With HSE12, we obtain for cubic perovskite CaFeO3 (on the lattice of SrFeO3) an electronic DOS in a window of about ±0.2 eV centered on the Fermi energy of 0.072 states/eV per atom, a spin polarisation of the electronic states near the Fermi level of 100 % and a maximum local spin moment of 3.754 μB. Experiment gives CaFeO3 (Pnma) an ordered moment of 3.5 μB (for Fe, the larger of two Fe moments, in a spiral model, at 15 K, by neutron diffraction, on a powder). Calculations on kesterite-type Cu2ZnSnS4 (-1.2% biaxial strain in the (001) plane) with r2SCAN yield a min. optical phonon freq. at Γ (imag. as negative) of 77.58 1/cm, a Tr(κ_L)/3 at room temperature of 10.59 W/(m K), a κ_lat ⊥ c at room temperature of 10.46 W/(m K), a c-axis κ_lat at room temperature of 10.84 W/(m K) and an isotopically pure lattice thermal conductivity κ_pure at room temperature, averaged over x, y and z of 10.73 W/(m K). In experiments on unstrained Cu2ZnSnS4 (I-4), the thermal conductivity is 5.1 W/(m K) (single crystal, 295 K, 3-omega method) and the thermal conductivity is 4.72 W/(m K) (300 K). With HSE06, we obtain for cubic AgNi4Sn (F-43m) (on the lattice of AgCu4Sn) an electronic DOS in a window of about ±0.2 eV centered on the Fermi energy of 0.674 states/eV per atom. Calculations on Li2SrTiO4 (I-42m) with MACE-MPA-0 (machine-learned potential) yield a c44 of 34.72 GPa, a Hill-averaged Poisson ratio of 0.290, a speed of sound (longitudinal, polycrystalline) of 6.003 km/s, a polycrystalline shear wave velocity of 3.266 km/s and a Debye temperature Θ_D from the average sound velocity of 467.2 K. Calculations on BaAgSeF (P4/nmm) with AM05 yield a theoretical lowest direct band-gap energy E_dir of 1.229 eV. With WC, we obtain for monoclinic NaLiAu2F8 (C2/m) (+3.6% biaxial strain in the (001) plane) a min. optical phonon freq. at Γ (imag. as negative) of -76.38 1/cm. With PBEsol, we obtain for tetragonal TaZrN (P4/nmm) (remark: without LO-TO splitting) a maximum zone-center phonon frequency (no LO-TO splitting) of 517 1/cm. With HSE06, we obtain for Ca3Hg2P4 (C2/m) a min. optical phonon freq. at Γ (imag. as negative) of 52.71 1/cm.